{"formula": "CsScV₂O₇", "sg": "Pmc2₁", "xc": "PBE+U", "maximum atom-resolved spin moment [μB]": 0.000}
{"formula": "Co₄GeSi₃", "sg": "R3", "xc": "revTPSS", "cell volume per atom [A^3/atom]": 10.9}
{"formula": "CoCuGaSb", "sg": "Pmc21", "case": "-2% biaxial strain in the (001) plane", "xc": "PBEsol", "longest Ga–neighbour distance in the first coordination sphere [angstrom]": 2.612, "out-of-plane strain normal to (001) [%]": 2.821}
{"formula": "ZnSnSSe", "sg": "Amm2", "case": "pressure: 6 GPa", "xc": "r²SCAN", "a-axis lattice constant [angstrom]": 3.839, "b [angstrom]": 3.744, "c-axis length [angstrom]": 11.28, "ρ_calc [g/cm^3]": 6.043, "average nearest-neighbor distance ⟨dNN⟩ [angstrom]": 2.500, "mean bond length between the Zn site and its 5 nearest neighbours [angstrom]": 2.619}
{"formula": "GaAlNAs", "sg": "P-6m2", "xc": "SevenNet-0 (machine-learned potential)", "remark": "doubtful: it relaxed to a cell whose proportions differ from the given one's by over 8%", "cell volume per atom [A^3/atom]": 17.5}
{"formula": "TiNbN₂", "sg": "C2/m", "case": "+0.75% uniaxial deformation along [010]", "xc": "PBEsol", "longest N–neighbour distance in the first coordination sphere [angstrom]": 2.193, "average transverse strain [%]": -0.212}
{"formula": "cubic CsGeCl3", "sg": "Pm-3m", "xc": "PBEsol", "hole effective mass (harmonic mean over directions) [mₑ]": 0.055}
{"formula": "Ta₂HfNbCo₆Ga₂", "sg": "P3m1", "xc": "optB88-vdW", "DOS within ~0.4 eV of EF [states/eV per atom]": 1.203}
{"formula": "TiTaMo₄", "sg": "Amm2", "case": "+1.6% uniaxial deformation along [001]", "xc": "r²SCAN", "DOS within ~0.2 eV of EF [states/eV per atom]": 0.635}
{"formula": "MgZnSe₂", "sg": "P4/mmm", "case": "+2.25% [110]/[001] shear strain", "xc": "WC", "remark": "doubtful", "DOS within ~0.2 eV of EF [states/eV per atom]": 0.149}
{"formula": "Ge₄STe₃", "sg": "Pm", "xc": "rev-vdW-DF2", "formation enthalpy [eV/atom]": -0.14}
{"formula": "2H-WSe2", "sg": "P63/mmc", "case": "+1% uniaxial strain along [11-20]", "lab value": "unstrained WSe2 (P63/mmc): highest zone-centre phonon 310 cm⁻¹ (resonant Raman scattering)", "xc": "CHGNet 0.3.0+D3(BJ) (machine-learned potential)", "remark": "without LO-TO splitting", "maximum zone-center phonon frequency (no LO-TO splitting) [cm-1]": 289}
{"formula": "Cu₃PSb", "sg": "P-6m2", "xc": "r²SCAN", "remark": "doubtful: the k-mesh, or the interpolation on it, may be too coarse", "DOS within ~0.2 eV of EF [states/eV per atom]": 0.586}
{"formula": "C15 yttrium dialuminide", "xc": "PBE", "min. optical phonon freq. at Γ (imag. as negative) [cm-1]": 156.0}
{"formula": "Cd₂HgS₂Se", "sg": "P3m1", "case": "(0001) in-plane biaxial strain of +1.6%", "xc": "PBE", "out-of-plane strain normal to (0001) [%]": -1.307}
{"formula": "4H-silicon carbide", "case": "(0001) in-plane biaxial strain of -3%", "lab value": "unstrained SiC (R3m): volume 10.33 Å³/atom (diffraction)", "xc": "LDA", "cell volume per atom [A^3/atom]": 9.6}
{"formula": "K₆ZnTe₄", "sg": "P6₃mc", "xc": "HSE06@PBE", "calculated band gap [eV]": 2.29}
{"formula": "Pb₃Zr₂TiO₉", "sg": "Amm2", "case": "(100) in-plane biaxial strain of -1.5%", "xc": "r2SCAN+rVV10", "hole effective mass (harmonic mean over directions) [mₑ]": 0.571, "strain energy per atom [meV/atom]": 4.735, "mean in-plane normal stress in the tension-positive convention [GPa]": -3.842}
{"formula": "Hf₂GeSiSe₂", "sg": "P-4m2", "xc": "PBE", "formation enthalpy [eV/atom]": -0.96}
{"formula": "ScNbMo₂", "sg": "P2/m", "xc": "r²SCAN", "calculated band gap [eV]": 0.00}
{"formula": "TiTaO4", "sg": "P-4m2", "case": "at 12 GPa", "xc": "RPBE", "total magnetic moment per atom [μB/atom]": 0.15}
{"formula": "zinc-blende mercury selenide", "sg": "F-43m", "lab value": "volume 28.07 Å³/atom (diffraction)", "xc": "r²SCAN", "cell volume per atom [A^3/atom]": 29.6}
{"formula": "AuGaTe2", "sg": "P4/nmm", "case": "+3% biaxial strain in the (001) plane", "xc": "PBE", "remark": "doubtful", "strain energy per atom [meV/atom]": 17.16}
{"formula": "Li₁₆Nb₂N₈O", "sg": "R-3", "xc": "SevenNet-0 (machine-learned potential)", "formation enthalpy [eV/atom]": -0.89}